{"compound": "DyRu2BP", "space_group": "Cmcm", "method": "HSE", "mean atomic volume [Å³/atom]": 14.7}
{"compound": "YZr2Co4Zn", "space_group": "R-3m", "method": "GGA-PBEsol", "mean atomic volume [Å³/atom]": 14.9}
{"compound": "MnAu₃In", "space_group": "P2₁/m, #11", "method": "GGA-PBEsol", "mean atomic volume [Å³/atom]": 17.2}
{"compound": "Co2ZnSn4", "space_group": "R-3m", "method": "GGA-PBEsol", "mean atomic volume [Å³/atom]": 18.7}
{"compound": "InGeSb", "space_group": "Cm, #8", "method": "PET-MAD-S 1.6 (machine-learned potential)", "mean atomic volume [Å³/atom]": 25.0}
{"compound": "Co₂Pt₂Ni₃", "space_group": "C2/m, #12", "system": "under uniaxial strain of +0.8% in the [010] direction", "method": "GGA-PBEsol", "mean atomic volume [Å³/atom]": 11.9}
{"compound": "C₂₄H₁₈N₆", "space_group": "P-1, #2", "method": "rVV10", "mean atomic volume [Å³/atom]": 9.7, "measured": "volume = 10.20 Å³/atom (298 K, diffraction)"}
{"compound": "Cu₂SO₄ (copper(I) sulfate)", "space_group": "P2/c, #13", "method": "rev-vdW-DF2", "mean atomic volume [Å³/atom]": 13.0}
{"compound": "In₃AlP₃As", "space_group": "P3m1, #156", "system": "-1.5% (0001) biaxial strain", "method": "r²SCAN", "mean atomic volume [Å³/atom]": 24.4}
{"compound": "wolframite-type magnesium tungstate", "system": "under uniaxial strain of -0.5% in the [010] direction", "method": "PET-OMAD-S+D3(BJ) (machine-learned potential)", "mean atomic volume [Å³/atom]": 10.7, "measured": "unstrained MgWO4 (P2/c): volume = 10.98 Å³/atom (diffraction)"}
{"compound": "Co₂NiSiO₄", "space_group": "Fmm2, #42", "method": "PET-OMat-S (machine-learned potential)", "mean atomic volume [Å³/atom]": 11.5}
{"compound": "Mg₂SnSe₄", "space_group": "Fd-3m, #227", "method": "PET-OMAD-S+D3(BJ) (machine-learned potential)", "mean atomic volume [Å³/atom]": 23.7}
{"compound": "TiAlMo₅", "space_group": "Fmm2, #42", "method": "HSE", "mean atomic volume [Å³/atom]": 15.4}
{"compound": "C₁₄H₁₂O₈S₄", "space_group": "P-1, #2", "method": "PET-OMat-S+D3(BJ) (machine-learned potential)", "mean atomic volume [Å³/atom]": 11.2, "measured": "volume = 11.43 Å³/atom (100 K, diffraction)"}
{"compound": "RuRh2CoAl4", "space_group": "R-3m", "method": "r²SCAN", "mean atomic volume [Å³/atom]": 12.7}
{"compound": "VGe", "space_group": "P2₁3, #198", "method": "GGA-PBEsol", "mean atomic volume [Å³/atom]": 14.0}